Calculated properties

monoclinic GaMnCa₂O₅ [Cc, #9] by PBE+U -> largest atomic spin magnetic moment 3.890 μ_B
orthorhombic GeSiO₄ [Cmmm, #65], +0.8% biaxial strain in the (001) plane by SevenNet-l3i5 (machine-learned potential) (remark: without LO-TO splitting) -> ω_max(Γ) 836 1/cm
trigonal Mg₂CdO₃ [P3m1, #156] by PBE0@PBE -> calculated direct gap Eg,dir 3.112 eV
inverse spinel SnCo₂O₄ [Imma, #74] by PBE+U -> E_f -1.66 eV per atom
TaNbC2 [P-6], -1.6% biaxial strain in the (0001) plane by GGA-PBEsol -> average volume per atom 11.7 Å3/atom
tetragonal Ni₇Pd₂Fe₂Mn [P4mm, #99] by PET-OMat-S (machine-learned potential) -> average volume per atom 12.0 Å3/atom
trigonal Zn₃CdS₄ [P3m1, #156], +1.2% uniaxial strain along [1-100] by HSE06@PBE -> calculated band gap 2.66 eV [measured: Cd0.25Zn0.75S (alloy, P63mc): band gap 3.2 eV (film, optical absorption)]
R8 Si [R3̄, #148] by HSE03 (remark: doubtful: the gap is so narrow that the bands may be crossed or inverted) -> calculated direct gap Eg,dir 1.361 eV [measured: Si (phase not stated): smallest direct gap 3.4 eV (4.2 K, at Γ point)]